Task: estimate the rVV10 result for monoclinic CuCl3 (copper chloride) [#12] (-1.2% uniaxial strain along [001]).
Answer: magnetic moment 0.0 μB/atom

Task: estimate the HSEsol result for orthorhombic Ta5Co intermetallic [#65].
Answer: magnetic moment 0.1 μB/atom

Q: What does r²SCAN+rVV10 give for monoclinic NiC2N2Se2 [#12]?
A: The magnetic moment is 0.3 μB/atom.

Task: estimate the r2SCAN result for tetragonal BaMn2Sn2 intermetallic [#139] (+1.5% shear strain between [100] and [001]).
Answer: magnetic moment 0.0 μB/atom

Task: estimate the HSE06 result for rhombohedral PtFe2Ni intermetallic [#166].
Answer: magnetic moment 2.0 μB/atom

Q: What does PBEsol give for hexagonal LiVI3 (lithium vanadium iodide) [#194] (remark: not the ground state)?
A: The magnetic moment is 0.6 μB/atom.

Task: estimate the LDA result for trigonal VMo3S2Se6 [#156].
Answer: magnetic moment 0.0 μB/atom

Q: What does PBEsol+SOC give for Co3N [P6322] (-2.25% biaxial strain in the (11-20) plane)?
A: The magnetic moment is 0.6 μB/atom.

Q: What does PBEsol give for tetragonal Mn4CP [#97] (on the lattice of Mn4BC)?
A: The magnetic moment is 0.1 μB/atom.

Q: What does HSE06 give for monoclinic NiPd5Ag2 intermetallic [#10] (on the lattice of Pd5PtAg2)?
A: The magnetic moment is 0.3 μB/atom.

Q: What does r²SCAN+rVV10 give for tetragonal Fr2MnI2Cl4 [#139] (+1% biaxial strain in the (001) plane)?
A: The magnetic moment is 0.3 μB/atom.

Task: estimate the HSEsol result for Sr2Cr3As2O2 [I-4m2].
Answer: magnetic moment 0.3 μB/atom

Task: estimate the LDA result for tetragonal Mn2CoZn intermetallic [#99] (at 5 GPa).
Answer: magnetic moment 1.5 μB/atom

Q: What does r²SCAN+SOC give for tetragonal NiCoS2 (nickel cobalt sulfide) [#115] (remark: not the ground state)?
A: The magnetic moment is 0.6 μB/atom.

Task: estimate the r2SCAN result for rhombohedral Co5Al2 intermetallic [#166].
Answer: magnetic moment 1.1 μB/atom

Q: What does sX-LDA give for cubic BaFeO3 (at 1.5 GPa)?
A: The magnetic moment is 0.8 μB/atom.
Measurements on BaFeO3 (cubic perovskite, Pm-3m) at ambient pressure find a saturation moment per atom of 0.7 μB (powder, in a saturating field, magnetisation).